{"compound": "VGe", "space_group": "P213", "system": "on the lattice of RuGe", "method": "HSE06", "computed E_g [eV]": 0.00}
{"compound": "Si5C3", "space_group": "R3m", "system": "under uniaxial strain of -1% in the [0001] direction", "method": "MACE-MPA-0 (machine-learned potential)", "frequency of the lowest Γ-point optical mode (negative values denote imaginary frequencies) [1/cm]": 93.42}
{"compound": "scheelite-type LuVO4", "space_group": "I41/a", "system": "+4.5% [100]/[001] shear strain", "method": "r2SCAN", "remark": "without LO-TO splitting", "highest phonon wavenumber at q = 0 (without LO–TO splitting) [1/cm]": 844, "lab value": "unstrained LuVO4 (I41/a): highest zone-centre phonon 830 cm⁻¹ (Raman)"}
{"compound": "In5SnSb3Te", "space_group": "P1", "system": "under uniaxial strain of -1.2% in the [010] direction", "method": "r2SCAN", "cell length a [Å]": 6.602, "b-axis length [Å]": 7.967, "unit-cell parameter c [Å]": 8.099, "volumetric mass density [g cm⁻³]": 5.534, "average nearest-neighbor distance [Å]": 2.817, "d_min(Sb–first shell) [Å]": 2.823}
{"compound": "LaPtGe3", "space_group": "I4mm", "method": "AM05", "computed E_g [eV]": 0.00}
{"compound": "CsGaTe2", "space_group": "C2", "method": "SOGGA", "average volume per atom [Å3/atom]": 44.9, "lab value": "CsGaTe2 (C2/c): volume 38.40 Å³/atom (diffraction)"}
{"compound": "Na2Hf2O5", "space_group": "C2/m", "system": "under uniaxial strain of -0.75% in the [100] direction", "method": "HSE06", "computed E_g [eV]": 5.03}
{"compound": "ordered TaTiGe0.5Si0.5", "space_group": "P4mm", "method": "PBEsol", "frequency of the lowest Γ-point optical mode (negative values denote imaginary frequencies) [1/cm]": 82.77}
{"compound": "InBiTe2", "space_group": "C2/m", "method": "HSE06", "average volume per atom [Å3/atom]": 37.9}
{"compound": "wurtzite CdSe", "space_group": "P63mc", "system": "-0.75% uniaxial strain along [11-20]", "method": "PBEsol", "average volume per atom [Å3/atom]": 28.1, "lab value": "unstrained CdSe (P63mc): volume 28.05 Å³/atom (diffraction)"}
{"compound": "Sn2Si3C3", "space_group": "Pm", "system": "(100) in-plane biaxial strain of -0.5%", "method": "HSE06", "average volume per atom [Å3/atom]": 14.9}
{"compound": "Ag2CuSbO4", "space_group": "P1", "method": "r2SCAN", "average volume per atom [Å3/atom]": 14.5}
{"compound": "ordered AlAs0.5P0.5", "space_group": "R3m", "method": "TASK", "harmonic average of the effective mass of holes over crystal directions [m₀]": 0.376}
{"compound": "ordered Si0.5Ge0.125Sn0.375", "space_group": "Cm", "method": "PBEsol+SOC", "electronic DOS in a window of about ±0.2 eV centered on the Fermi energy [states/eV per atom]": 0.041}
{"compound": "Sr2PdCu", "space_group": "R3m", "system": "(11-20) in-plane biaxial strain of -1%", "method": "PBEsol", "electronic DOS in a window of about ±0.2 eV centered on the Fermi energy [states/eV per atom]": 0.646, "average Fermi velocity [10⁵ m/s]": 4.597, "strain energy [meV per atom]": 0.923, "avg. in-plane stress (+ = tension) [GPa]": -0.461}
{"compound": "TiRhNiAl", "space_group": "F-43m", "method": "optB88-vdW", "electronic DOS in a window of about ±0.2 eV centered on the Fermi energy [states/eV per atom]": 0.903, "average Fermi velocity [10⁵ m/s]": 2.679}
{"compound": "CuGeP2", "space_group": "I-42d", "system": "(001) in-plane biaxial strain of -1%", "method": "HSE06", "computed E_g [eV]": 0.00}
{"compound": "ordered Mg0.5Zn0.5O", "space_group": "I41/amd", "method": "HSE06", "average volume per atom [Å3/atom]": 9.5}
{"compound": "ordered Ga0.2Al0.8N", "space_group": "R3m", "system": "at 4 gigapascals", "method": "r2SCAN", "average volume per atom [Å3/atom]": 10.4}
{"compound": "Ga2AlNP2", "space_group": "I-4m2", "system": "under uniaxial strain of +3% in the [001] direction", "method": "PBEsol", "strain energy [meV per atom]": 4.977, "tension-positive uniaxial stress [GPa]": 3.273}
{"compound": "BeZnI4", "space_group": "I222", "method": "rVV10", "m_e* [m₀]": 0.65}
{"compound": "r-BS", "method": "rev-vdW-DF2", "average volume per atom [Å3/atom]": 13.7}
{"compound": "SrVO2", "space_group": "C2/m", "method": "rMGGAC", "highest spin moment of any atom [μB]": 2.443}
{"compound": "GeS2", "space_group": "P3121", "system": "(0001) in-plane biaxial strain of +1.5%", "method": "r2SCAN", "average volume per atom [Å3/atom]": 24.0, "lab value": "unstrained GeS2 (I-42d): volume 22.88 Å³/atom (diffraction)"}
{"compound": "Al5P2AsSb2", "space_group": "R3m", "system": "-3% biaxial strain in the (0001) plane", "method": "HSE06", "computed direct band gap [eV]": 1.251, "strain energy [meV per atom]": 22.29, "avg. in-plane stress (+ = tension) [GPa]": -5.075}
{"compound": "La2C", "space_group": "P-3m1", "system": "with the lattice vectors of Y2C", "method": "r2SCAN", "electronic DOS in a window of about ±0.2 eV centered on the Fermi energy [states/eV per atom]": 0.416, "average Fermi velocity [10⁵ m/s]": 2.961, "free-carrier plasma energy averaged over all directions [eV]": 2.156, "intraband plasma frequency ω_p (E ∥ ab) [eV]": 2.018, "Drude plasma energy ħω_p along the c axis [eV]": 2.409, "⟨ρλ⟩ (orientational average) [10⁻¹⁶ Ω m²]": 45.62}
{"compound": "ordered HgS0.25Se0.5Te0.25", "space_group": "I-42m", "method": "HISS", "computed E_g [eV]": 0.21}
{"compound": "Rb3ScAl2Sb3H3", "space_group": "R3", "method": "r2SCAN", "m_e* [m₀]": 0.73}
{"compound": "CdTiWO6", "space_group": "P312", "method": "PBEsol", "harmonic average of the effective mass of holes over crystal directions [m₀]": 0.960, "Hill-averaged shear modulus G_H [GPa]": 52.36, "Young's modulus (Voigt–Reuss–Hill average) [GPa]": 138.6, "elastic stiffness c11 [GPa]": 281.4, "elastic stiffness c12 [GPa]": 146.3}
{"compound": "Zr2NbVN4", "space_group": "Pmm2", "method": "PBEsol", "average volume per atom [Å3/atom]": 10.7}
{"compound": "Rb2LiBi", "space_group": "Cmcm", "method": "LDA", "average volume per atom [Å3/atom]": 37.6}
{"compound": "Be3CdTe4", "space_group": "Cm", "method": "PET-OMAD-S (machine-learned potential)", "bulk modulus B_0 [GPa]": 53}